Computed values

When NaTaSe3 (space group Cmc2_1) is calculated with r2SCAN meta-GGA, the calculated bandgap is 0.00 eV. When anhydrite III (CaSO4) (space group P6_422) is calculated with DFT (PBE), the calculated bandgap is 5.67 eV. We ran r2SCAN meta-GGA on Cs2NiO2 (space group I4/mmm) and found that its calculated bandgap is 2.17 eV. We ran HSE06 hybrid DFT on Ti5Sn2S12 (space group C2/m) and found that its calculated bandgap is 0.73 eV. When HfTi2O6 (space group P-3) is calculated with r2SCANh, the calculated bandgap is 4.06 eV. We ran HSE06 hybrid DFT on Na2S (space group P-62m) and found that its calculated bandgap is 2.98 eV. We ran HSE06 hybrid DFT on KPO2F2 (space group P-4) and found that its calculated bandgap is 7.24 eV. We ran DFT (PBE) on TiW4 (space group R-3m) and found that its calculated bandgap is 0.00 eV. When KCrSCl2 (space group P4/mmm) is calculated with HSE06 hybrid DFT, the calculated bandgap is 0.00 eV. When MgZrN2 (space group I4_1/amd) is calculated with DFT (PBEsol), the calculated bandgap is 0.50 eV. When FeF4 (space group Cmce) is calculated with r2SCAN+U, the calculated bandgap is 1.63 eV. We ran HSE06 hybrid DFT on Tl2MgHfS4 (space group C2/c) and found that its calculated bandgap is 1.23 eV. We ran HSE06 hybrid DFT on TlAu3I4 (space group P-1) and found that its calculated bandgap is 2.26 eV. When Cs2Hg2I5Br (space group C2) is calculated with HSE06 hybrid DFT, the calculated bandgap is 3.01 eV. We ran r2SCAN+rVV10 on Ni3Be2Sb2 (space group R-3m) and found that its calculated bandgap is 0.00 eV. We ran HSE06+D3 on TlNO2 (space group Amm2) and found that its calculated bandgap is 2.57 eV. When MnO(OH) (space group Pmn2_1) is calculated with r2SCAN+rVV10, the calculated bandgap is 1.29 eV. We ran r2SCAN meta-GGA on MnNiRuSi (space group F-43m) and found that its calculated bandgap is 0.00 eV. When Fe5N4 (space group R3m) is calculated with r2SCAN meta-GGA, the calculated bandgap is 0.29 eV. We ran r2SCAN+U on Mn2FeO2(AsO4) (space group P-1) and found that its calculated bandgap is 1.38 eV. When Mn3SnB (space group Pm-3m) is calculated with r2SCAN meta-GGA, the calculated bandgap is 0.00 eV. We ran r2SCAN+U on PbV3O6(PO4) (space group Pna2_1) and found that its calculated bandgap is 1.04 eV. When RbCdIn2P3 (space group P3m1) is calculated with HSE06 hybrid DFT, the calculated bandgap is 1.07 eV. We ran HSE06 hybrid DFT on chalcopyrite LiInS2 (space group I-42d) and found that its calculated bandgap is 3.30 eV. As measured, LiInS2 (orthorhombic wurtzite-type (beta-NaFeO2 type), Pna21) has a band gap of 3.72 eV (single crystal, 80 K, optical absorption edge). We ran HSE06 hybrid DFT on BaSrTiO4 (space group P2_1) and found that its calculated bandgap is 5.15 eV. When Pm4Lu2O9 (space group Cm) is calculated with HSE06 hybrid DFT (remark: 4f levels left out), the calculated bandgap is 5.20 eV. We ran DFT (PBE) on CsZnInF6 (space group Imma) and found that its calculated bandgap is 3.17 eV. When NaInTe2 (space group I4/mcm) is calculated with an optimally tuned hybrid with spin-orbit coupling, the calculated bandgap is 1.57 eV. We ran HSE06 hybrid DFT on Na3Sr9P7 (space group P-6) and found that its calculated bandgap is 1.77 eV. We ran HSE06 hybrid DFT on CsYMo2O8 (space group P-3m1) and found that its calculated bandgap is 5.70 eV. When RbBeSb (space group C2/m) is calculated with r2SCAN+rVV10, the calculated bandgap is 1.15 eV. When Ni2F5 (space group C2/c) is calculated with DFT (PBE), the calculated bandgap is 0.00 eV.